{"formula": "potassium thorium oxide K4ThO4", "sg": "C2/m", "case": "neutral potassium-site vacancy (V_K) (5-fold site), supercell size: 27 atoms", "xc": "HSE", "calculated maximum gap around the Fermi energy [eV]": 2.168, "calculated E_gap (HOMO-LUMO) [eV]": 0.207, "total spin moment m_s of the cell [Bohr magnetons]": 1, "largest local magnetic moment (spin contribution) [Bohr magnetons]": 0.230}
{"formula": "CuBSSe", "sg": "Cc", "xc": "DD-RSH-CAM", "calculated maximum gap around the Fermi energy [eV]": 2.686, "calculated E_gap (HOMO-LUMO) [eV]": 2.686}
{"formula": "LiO", "sg": "C2/m", "case": "Mg substituting for Li, 6.25% Mg", "xc": "RS-DDH", "calculated maximum gap around the Fermi energy [eV]": 5.092, "calculated E_gap (HOMO-LUMO) [eV]": 5.092, "total spin moment m_s of the cell [Bohr magnetons]": 1, "largest local magnetic moment (spin contribution) [Bohr magnetons]": 0.503, "experiment": "undoped LiO (P63/mmc): optical gap = 3.0 eV (powder, 295 K, UV/Vis diffuse reflectance)"}
{"formula": "thallium gallium oxide TlGaO2", "sg": "Ima2", "xc": "HSE", "calculated maximum gap around the Fermi energy [eV]": 3.343, "calculated E_gap (HOMO-LUMO) [eV]": 3.343}
{"formula": "Cd2OSe", "sg": "Pnma", "xc": "HSE", "calculated maximum gap around the Fermi energy [eV]": 0.482, "calculated E_gap (HOMO-LUMO) [eV]": 0.482}
{"formula": "lithium thallium bromide Li3Tl2Br5", "sg": "C2/m", "case": "neutral lithium-site vacancy (V_Li) (4-fold site), supercell size: 30 atoms", "xc": "HSE", "calculated maximum gap around the Fermi energy [eV]": 3.919, "calculated E_gap (HOMO-LUMO) [eV]": 0.000}
{"formula": "Ga4Al4TeSe7", "sg": "P3m1", "case": "neutral Se vacancy (site 7 of 7), 48-atom cell", "xc": "HSE06+D3(BJ)", "calculated maximum gap around the Fermi energy [eV]": 0.888, "calculated E_gap (HOMO-LUMO) [eV]": 0.888}
{"formula": "wolframite-type scandium orthotantalate", "case": "platinum replacing scandium (Pt_Sc), with 25% platinum", "xc": "DSH", "calculated maximum gap around the Fermi energy [eV]": 2.621, "calculated E_gap (HOMO-LUMO) [eV]": 2.621, "total spin moment m_s of the cell [Bohr magnetons]": 1, "largest local magnetic moment (spin contribution) [Bohr magnetons]": 0.635}
{"formula": "Sn3Ge2Si7", "sg": "P3m1", "case": "neutral tin on the germanium site (Sn_Ge) (next to 4 Si), supercell size: 48 atoms", "xc": "HSE", "calculated maximum gap around the Fermi energy [eV]": 0.709, "calculated E_gap (HOMO-LUMO) [eV]": 0.709}
{"formula": "Cd2HgSeTe2", "sg": "Cm", "case": "neutral cadmium on the mercury site (Cd_Hg), supercell size: 36 atoms", "xc": "HSE", "calculated maximum gap around the Fermi energy [eV]": 0.917, "calculated E_gap (HOMO-LUMO) [eV]": 0.917}
{"formula": "Sr2ScNbO6", "sg": "P21/c", "case": "S substituting for O (site 2 of 3), 1 in 24", "xc": "HSE", "remark": "doubtful: the cell isn't fully relaxed", "calculated maximum gap around the Fermi energy [eV]": 3.913, "calculated E_gap (HOMO-LUMO) [eV]": 3.913}
{"formula": "Cs3TeO4F", "sg": "P-43m", "case": "neutral native fluorine interstitial (F_i), supercell size: 36 atoms", "xc": "DD-RSH-CAM", "calculated maximum gap around the Fermi energy [eV]": 6.981, "calculated E_gap (HOMO-LUMO) [eV]": 6.981, "total spin moment m_s of the cell [Bohr magnetons]": 1, "largest local magnetic moment (spin contribution) [Bohr magnetons]": 0.784}